{"compound": "PtGe2", "space_group": "Pnnm", "system": "-1% biaxial strain in the (001) plane", "method": "PBEsol", "mean atomic volume [Å³/atom]": 17.3, "experimental value": "unstrained PtGe2 (Pnnm): volume = 17.39 Å³/atom (diffraction)"}
{"compound": "Cu3AgCl4", "space_group": "I-42m", "system": "+1.6% biaxial strain in the (001) plane", "method": "LDA", "mean atomic volume [Å³/atom]": 19.5}
{"compound": "BaScIn2", "space_group": "P4/mmm", "method": "PET-OMAD-S (machine-learned potential)", "mean atomic volume [Å³/atom]": 28.0}
{"compound": "Ag2 Al1 Sr1", "space_group": "R3m, rhombohedral", "method": "vdW-DF-cx", "mean atomic volume [Å³/atom]": 24.6}
{"compound": "Be1 Se1 Te1 Zn1", "space_group": "R3m, rhombohedral", "system": "uniaxial [1-100] strain of +1.5%", "method": "PBEsol", "mean atomic volume [Å³/atom]": 22.3}
{"compound": "CdI2-type tin(IV) selenide", "system": "+1.5% isotropic strain within the (0001) plane", "method": "r²SCAN+D3(BJ)", "mean atomic volume [Å³/atom]": 26.7, "experimental value": "unstrained SnSe2 (P-3m1): volume = 25.64 Å³/atom (diffraction)"}
{"compound": "Cd5 Mg1 S6", "space_group": "Cm, monoclinic", "system": "-3.6% isotropic strain within the (010) plane", "method": "PET-MAD-S 1.6+D3(BJ) (machine-learned potential)", "mean atomic volume [Å³/atom]": 23.7}
{"compound": "Pt2 S1 Se5 Ta1", "space_group": "P3m1, trigonal", "system": "under 3 GPa", "method": "rVV10", "mean atomic volume [Å³/atom]": 20.9}
{"compound": "germanium(II) oxide (GeO)", "space_group": "P213, cubic", "method": "LDA", "mean atomic volume [Å³/atom]": 13.5}
{"compound": "Ca3Cu2Zn2P4", "space_group": "P-3m1", "system": "-1.5% uniaxial strain along [0001]", "method": "MN15", "mean atomic volume [Å³/atom]": 18.5, "experimental value": "unstrained Ca3Cu2Zn2P4 (P-3m1): volume = 18.71 Å³/atom (diffraction)"}
{"compound": "Zr2Mg", "space_group": "I4/mmm", "method": "r²SCAN", "mean atomic volume [Å³/atom]": 23.3}
{"compound": "Au1 S2 Y1", "space_group": "P2/m, monoclinic", "method": "PBEsol", "mean atomic volume [Å³/atom]": 22.4}